Calculated properties

Within HLE17, Ag2AlFeCl6I2 in P1 (ferromagnetic (010) planes stacked antiferromagnetically) is found to have a max. atomic spin moment ms of 3.723 μB.
Within PBEsol, Mn3CoNi4 in P4/mmm (+3% biaxial strain parallel to (001), zero out-of-plane strain) is found to have an electronic density of states near the Fermi level (within about 0.2 eV) of 1.391 states/eV per atom, a spin polarization near the Fermi level of 14.50 %, a max. atomic spin moment ms of 2.125 μB and a direction-averaged in-plane stress σip (positive for tension) of 10.70 GPa.
InGaSSe in R3m (+1.6% biaxial strain parallel to (0001), zero out-of-plane strain) was studied in LDA, where its strain-induced change in total energy equals 4.429 meV per atom and its direction-averaged in-plane stress σip (positive for tension) equals 1.759 GPa.
MgCrSi4O10 in P4/ncc was studied in TASK, where its max. atomic spin moment ms equals 3.821 μB.
Hf4ZrS9Te in P3m1 (-0.5% (0001) biaxial strain) was studied in HSE06+D3(BJ), where its calculated energy gap equals 0.00 eV.
Within MACE-MPA-0 (machine-learned potential), MgSn4S5 in I4/m (remark: without LO-TO splitting) is found to have an ω_max(Γ) of 231 cm⁻¹.
Within PBEsol, LaCo2B2 in I4/mmm (+1.5% uniaxial strain along [001]) is found to have a calculated energy gap of 0.00 eV. As measured, unstrained LaCo2B2 (I4/mmm) has a band gap of 0 eV (metallic, no gap).
Rb2MgCdF6 in Fm-3m was studied in TPSSh, where its calculated min. direct gap equals 6.494 eV.
Ga4Al3N7 in R3m was studied in PET-OMat-S (machine-learned potential), where its enthalpy of formation equals -0.55 eV/atom.
Within HSE06+D3, GeF4 in I-43m (at a pressure of 3 GPa) is found to have a calculated min. direct gap of 8.175 eV and a median optical transition energy of 16.41 eV.
Within HSE06, Zn4Te3S in Amm2 is found to have a calculated energy gap of 1.57 eV.
Mn2CoPd3 in Cmmm was studied in SevenNet-l3i5 (machine-learned potential), where its cell volume per atom equals 14.5 Å3/atom.
Within PBEsol, U2TlSe6 in Immm (+1.2% biaxial strain in the (001) plane) is found to have a d_max from U to its first coordination shell of 2.922 angstrom and a strain along the (001) plane normal of -1.123 %.
Within r²SCAN, Sn2ZrPbO6 in P4mm is found to have a cell volume per atom of 14.1 Å3/atom.
YGa2 in I4_1/amd was studied in PBEsol, where its electronic density of states near the Fermi level (within about 0.2 eV) equals 0.475 states/eV per atom, its Voigt–Reuss–Hill shear modulus equals 53.44 GPa, its Young's modulus E in the Hill approximation equals 132.4 GPa, its elastic tensor component C11 equals 128.2 GPa, its elastic tensor component C12 equals 66.17 GPa and its elastic tensor component C13 equals 45.78 GPa.
Within MACE-MPA-0 (machine-learned potential), HfTiV2Si4 in Pmmm is found to have a B0 of 144 GPa.